DFT results

Formula & Space group & Case & observed & Theory & Remark & Result \\
\hline
BiNS2F6 & Cmmm & +2.25% shear strain between [100] and [010] & - & PBEsol+D3 & doubtful & CBM effective mass 1.30 m_0 \\
PbMg4S3Se2 & I4mm & - & - & r²SCAN & - & mean atomic volume 21.8 Å^3/atom \\
ZnPbSi4N2 & P-6m2 & on the lattice of ZnPbGe4N2 & - & r2SCAN+rVV10 & - & average nearest-neighbour interatomic distance 2.295 Å; average nearest-neighbor distance at the 3-coordinate Si site 2.241 Å \\
MgSc2Ir intermetallic & P4/mmm & +1% biaxial strain in the (110) plane & - & HSE & - & theoretical bandgap 0.00 eV \\
CoNi2Ge & P4/mmm & - & - & PBEsol+SOC & - & magnetic moment 0.25 μB per atom \\
cesium titanium tungsten nitride (Cs2TiWN4) & I-4 & - & - & r²SCAN & - & CBM effective mass 0.42 m_0 \\
FeCoAl2 intermetallic & I41/amd & - & - & DFT-LDA & - & compression modulus 207 GPa \\
ordered Sc2Se1.5Te1.5 & R-3m & - & - & r2SCANh & - & theoretical min. direct gap 1.867 eV \\
strontium magnesium sulfide (Sr4MgS5) & I4/mmm & - & - & MACE-MPA-0 (machine-learned potential) & - & mean atomic volume 26.2 Å^3/atom \\
strontium titanium iron oxide (Sr3TiFe2O9) & P4/mmm & -1.6% uniaxial strain along [110] & - & HSE & - & magnetic moment 0.53 μB per atom \\
manganese bismuth aluminum oxide (MnBi2AlO6) & R3 & - & - & MACE-MPA-0 (machine-learned potential) & - & mean atomic volume 12.4 Å^3/atom \\
In4PN2Sb & I-4 & - & - & r²SCAN & - & mean atomic volume 21.8 Å^3/atom \\
PtCo2 intermetallic & Fd-3m & spins parallel & - & r²SCAN & - & mean atomic volume 12.4 Å^3/atom \\
Ni2In3 intermetallic & P-3m1 & +2.4% uniaxial strain along [0001], other dimensions held & - & LDA (VWN) & - & N(E) within ~0.2 eV of EF 0.335 states/eV per atom \\
PoSbBr & P3m1 & - & - & r2SCAN+rVV10 & - & formation energy -0.46 eV/atom \\
Rb2CdGeSe4 & I-4 & +4.5% shear strain between [100] and [001] & - & HSE & - & theoretical bandgap 2.48 eV \\
thallium ytterbium selenide (TlYbSe2) & P63/mmc & - & - & r²SCAN & doubtful: two programs disagree under PBEsol; 4f levels left out & theoretical bandgap 1.25 eV \\
MgIn2O4 (magnesium indate) & Cmce & - & - & SCAN & - & formation energy -2.05 eV/atom \\
monoclinic niobium(IV) telluride & C2/m & - & - & rev-vdW-DF2 & - & N(E) within ~0.2 eV of EF 0.422 states/eV per atom \\
Sb2O3 & P63mc & - & Sb2O3 (phase not stated): density 5.5 g/cm³ & HSE & - & cell parameter a 7.450 Å; c lattice constant 5.680 Å; density 7.091 g cm⁻³; average nearest-neighbour interatomic distance 2.073 Å; smallest first-neighbour distance of antimony 1.981 Å; first-shell Sb bond distance (max.) 2.195 Å \\
ThMn12-type LaFe12 & - & - & - & PET-OMat-S (machine-learned potential) & - & min. optical phonon freq. at Γ (imag. as negative) 119.9 cm⁻¹ \\
Sb2AsTe & C2/m & - & - & PET-MAD-S 1.6 (machine-learned potential) & doubtful & compression modulus 60 GPa \\
Hf4RuRh intermetallic & P4/mmm & - & - & DFT-LDA & - & N(E) within ~0.2 eV of EF 0.776 states/eV per atom \\
Cu2MgSiSSe3 & Cm & - & - & HSE & - & theoretical bandgap 2.24 eV \\
ruthenium zirconium niobium nitride (RuZrNbN2) & R3m & - & - & optB86b-vdW & - & N(E) within ~0.2 eV of EF 0.565 states/eV per atom \\
Hf3S2Te4 & P3m1 & - & - & MACE-MPA-0 (machine-learned potential) & doubtful: it includes the strain energy of another functional's geometry & formation energy -1.08 eV/atom \\
BaGa2B2Se7 & R32 & - & - & TM & - & mean atomic volume 32.3 Å^3/atom \\
lead tin oxide (Pb3SnO) & Pm-3m & - & - & SCAN+rVV10 & - & formation energy -0.32 eV/atom \\
monoclinic nickel(II) tungstate & - & -2% biaxial strain in the (010) plane & unstrained NiWO4 (P2/c): ordered moment 2.25 μB (single crystal, for Ni, single-crystal neutron diffraction) & LAK & - & maximum local spin moment 1.685 μB \\
AmO2 (americium(IV) oxide) & I41/amd & - & - & r²SCAN & doubtful & N(E) within ~0.2 eV of EF 0.393 states/eV per atom; near-EF spin polarization 100 % \\
La2NiLiGe4 & Amm2 & on the lattice of La2NiCuGe4 & - & GGA-PBEsol & - & N(E) within ~0.2 eV of EF 0.338 states/eV per atom \\
Cu3Co intermetallic & Immm & - & - & MACE-MPA-0 (machine-learned potential) & - & min. optical phonon freq. at Γ (imag. as negative) -84.63 cm⁻¹ \\